| crystal | space group | theory | remark | computed band gap [eV] | expt. |
|---|---|---|---|---|---|
| Mo₂ZrO₇ | P2₁ | r2SCAN+rVV10 | - | 0.0 | - |
| MoGa₃Zn₂O₈ | P4₃22 | HSE06 hybrid DFT | - | 2.0 | - |
| Ni₂Bi₂S₅ | C2/m | r2SCAN+rVV10 | - | 0.7 | - |
| LiAlC₂O₆ | R3̄ | HSE06 hybrid DFT | - | 6.8 | - |
| CdMn3Ti2O8 | Imm2 | HSE06 hybrid DFT | - | 1.9 | - |
| Nb5Al2C3 | R-3m | r2SCAN meta-GGA | - | 0.0 | - |
| VDyO₄ | P4/nbm | HSE06 hybrid DFT | 4f levels left out | 3.8 | VDyO4 (I41/amd): band gap 3.65 eV (powder, diffuse reflectance) |
| Mn4Co3Ni | P4/mmm | r2SCAN meta-GGA | - | 0.0 | - |
| W₉Hg₂O₂₇ | P6̄2m | HSE06 hybrid DFT | - | 0.0 | - |
| W₇Si₃ | R3̄m | r2SCAN meta-GGA | - | 0.0 | - |
| LiNbRu2 | Fm-3m | r2SCAN meta-GGA | - | 0.0 | - |
| CdZnSe2 | I-42d | HSE06 hybrid DFT | - | 1.9 | CdZnSe2 (alloy, F-43m): band gap 2.1 eV (experimental value quoted from Adachi's 2009 compilation) |